PBEsol run on CdSiN₂ (R3m) finished: wavenumber of the lowest-lying optical phonon at the Brillouin zone centre (negative if imaginary) = 116.5 cm^-1
PET-OMat-S (machine-learned potential) run on Ru₄IrNi₃ (Fmm2) finished: atomic volume = 12.9 Å³ per atom
TPSS run on PbS2O5 (P21/c) finished: effective mass of electrons = 1.63 m_0
MACE-MPA-0 (machine-learned potential) run on In2AlGaO6 (Cm) finished: wavenumber of the lowest-lying optical phonon at the Brillouin zone centre (negative if imaginary) = 71.53 cm^-1
PBE run on TaVP2 (Imm2) finished: heat of formation = -0.87 eV atom⁻¹
r2SCAN run on YOs₃AlSi (P6₃/mmc) finished: calculated band gap = 0.00 eV
PBEsol run on ordered Sn₀.₄Si₀.₆ (Cm) finished: calculated smallest direct gap = 0.265 eV
PBEsol run on V2O2Te (I41md) finished: cell length a = 5.702 angstrom, length of lattice vector c = 9.371 angstrom, density = 5.699 g/cm^3, average nearest-neighbour interatomic distance = 2.017 angstrom
PET-MAD-S 1.6 (machine-learned potential) run on spinel Co₃O₄, +1.5% uniaxial strain parallel to [001] finished: E(ε) − E(0) = 0.665 meV atom⁻¹, uniaxial stress σ (positive in tension) = 1.602 GPa
PBE run on CaSrNb2O6 (Pmm2) finished: atomic volume = 13.3 Å³ per atom
PBEsol run on AlB2-type MoB₂ finished: atomic volume = 8.6 Å³ per atom [lab value: volume = 8.36 Å³/atom (diffraction)]
PBEsol run on Ba₂CaTi₃O₉ (Cmm2) finished: effective mass of electrons = 0.60 m_0
HSE06 run on Hg₂ZnTe₃ (C2), -0.5% uniaxial strain parallel to [100] finished: calculated smallest direct gap = 1.482 eV
PBEsol run on ordered Ga₀.₅Al₀.₅N (P3m1), P3m1 atomic arrangement with 17% mixed pairs finished: atomic volume = 10.9 Å³ per atom
SevenNet-0 (machine-learned potential) run on MnRuPt₃Ni₃ (P4mm), biaxially strained by +2% in the (001) plane (remark: doubtful: it relaxed to a cell whose proportions differ from the given one's by over 8%) finished: E(ε) − E(0) = 2.739 meV atom⁻¹, average in-plane stress (tensile positive) = 1.625 GPa
PBE run on Sr₂TiNbO₆ (P4/mmm) finished: atomic volume = 12.9 Å³ per atom
PBE run on B₂NP (R3m) finished: reciprocal of the direction-averaged inverse hole effective mass = 0.298 m_0
LCBOP (force field) run on C, isolated sheet, -1% in-plane uniaxial strain perpendicular to the shortest lattice vector finished: wavenumber of the lowest-lying optical phonon at the Brillouin zone centre (negative if imaginary) = 817.5 cm^-1
PBEsol run on HfW2N3 (P2/m) finished: atomic volume = 10.5 Å³ per atom
HSE06 run on HfSiO₄ (Cmmm) finished: calculated band gap = 3.56 eV [lab value: HfSiO4 (amorphous): band gap = 6.0 eV]
PBE run on zincblende Si₀.₅Ge₀.₅ finished: density = 3.817 g/cm^3, average nearest-neighbour interatomic distance = 2.423 angstrom, cell length a = 5.596 angstrom, mean Si-site bond distance (CN = 4) = 2.423 angstrom
PET-OMat-S (machine-learned potential) run on MgHgSeTe (R3m) finished: Voigt–Reuss–Hill shear modulus = 13.92 GPa, Young's modulus (Voigt–Reuss–Hill average) = 37.17 GPa, elastic stiffness c11 = 63.05 GPa, elastic stiffness c12 = 30.46 GPa, elastic stiffness c13 = 23.28 GPa, elastic stiffness c33 = 59.21 GPa
MACE-MPA-0 (machine-learned potential) run on Pb₂ScNbO₆ (Pmm2) finished: heat of formation = -2.40 eV atom⁻¹
PBEsol run on Cs₄Si₃Se₃ (Fmm2), in the Cs₄Si₃Te₃ lattice finished: D(E) averaged from about 0.2 eV below to about 0.2 eV above EF = 0.297 states/eV per atom